Computed values

Crystal; Space group; Case; Method; Volume [Å³ per atom]; experiment
cadmium thiogallate (CdGa2S4); Fd-3m, no. 227; ε_[001] = +1.2%, uniaxial; r2SCAN; 20; unstrained CdGa2S4 (I-4): volume = 22.37 Å³/atom (diffraction)